DFT results

| compound | symmetry | observed | functional | result |
|---|---|---|---|---|
| HfNiGe | Pnma | - | DFT (r2SCAN) | least Grüneisen parameter of a zone-centre line above 50 cm⁻¹ 1.38; highest zone-centre line's Grüneisen parameter 1.85; highest zone-centre line's slope with pressure 2.98 cm⁻¹ per GPa; highest vibration at Γ, without the longitudinal shift 276 cm⁻¹; highest Raman-active line's slope with pressure 2.98 cm⁻¹ per GPa; bulk modulus under hydrostatic pressure 171 GPa |
| Ca3LaSi8 | P-4m2 | - | DFT (r2SCAN) | least Grüneisen parameter of a zone-centre line above 50 cm⁻¹ -0.12; highest zone-centre line's Grüneisen parameter 1.45; highest zone-centre line's slope with pressure 10.02 cm⁻¹ per GPa; highest vibration at Γ, without the longitudinal shift 467 cm⁻¹; highest Raman-active line's slope with pressure 10.02 cm⁻¹ per GPa; bulk modulus under hydrostatic pressure 68 GPa |
| TlPr3O6 | Cmc2_1 | - | DFT (r2SCAN) | least Grüneisen parameter of a zone-centre line above 50 cm⁻¹ -0.22; highest zone-centre line's Grüneisen parameter 1.20; highest zone-centre line's slope with pressure 5.50 cm⁻¹ per GPa; highest vibration at Γ, without the longitudinal shift 563 cm⁻¹; slope with pressure of the highest Raman-active line 5.50 cm⁻¹ per GPa; bulk modulus under hydrostatic pressure 123 GPa |
| sulvanite Cu3NbTe4 | - | - | DFT (r2SCAN) | least Grüneisen parameter of a zone-centre line above 50 cm⁻¹ -0.20; highest zone-centre line's Grüneisen parameter 0.28; highest zone-centre line's slope with pressure 2.09 cm⁻¹ per GPa; highest vibration at Γ, without the longitudinal shift 263 cm⁻¹; slope with pressure of the highest Raman-active line 2.09 cm⁻¹ per GPa; bulk modulus under hydrostatic pressure 35 GPa |
| HoCoGe | Pnma | - | DFT (r2SCAN) | least Grüneisen parameter of a zone-centre line above 50 cm⁻¹ 0.39; highest zone-centre line's Grüneisen parameter 1.87; highest zone-centre line's slope with pressure 4.79 cm⁻¹ per GPa; highest vibration at Γ, without the longitudinal shift 221 cm⁻¹; highest Raman-active line's slope with pressure 4.79 cm⁻¹ per GPa; bulk modulus under hydrostatic pressure 86 GPa |
| Cu2ZnSnS4 | I-4 | highest zone-centre phonon 352 cm⁻¹ (single crystal, polarised Raman scattering) | r2SCAN+rVV10 | least Grüneisen parameter of a zone-centre line above 50 cm⁻¹ -0.77; highest zone-centre line's Grüneisen parameter 1.40; highest Raman-active line's slope with pressure 6.05 cm⁻¹ per GPa; highest zone-centre line's slope with pressure 6.05 cm⁻¹ per GPa; highest vibration at Γ, without the longitudinal shift 350 cm⁻¹; bulk modulus under hydrostatic pressure 81 GPa |
| Tb3Co2Ge3 | Cmcm | - | DFT (r2SCAN) | least Grüneisen parameter of a zone-centre line above 50 cm⁻¹ 0.81; highest zone-centre line's Grüneisen parameter 1.29; highest zone-centre line's slope with pressure 3.47 cm⁻¹ per GPa; highest vibration at Γ, without the longitudinal shift 263 cm⁻¹; highest Raman-active line's slope with pressure 3.47 cm⁻¹ per GPa; bulk modulus under hydrostatic pressure 98 GPa |
| AgMg2InSe4 | Cm | - | r2SCAN+rVV10 | least Grüneisen parameter of a zone-centre line above 50 cm⁻¹ -1.74; highest zone-centre line's Grüneisen parameter 1.35; highest Raman-active line's slope with pressure 9.01 cm⁻¹ per GPa; highest zone-centre line's slope with pressure 9.01 cm⁻¹ per GPa; highest vibration at Γ, without the longitudinal shift 313 cm⁻¹; bulk modulus under hydrostatic pressure 47 GPa |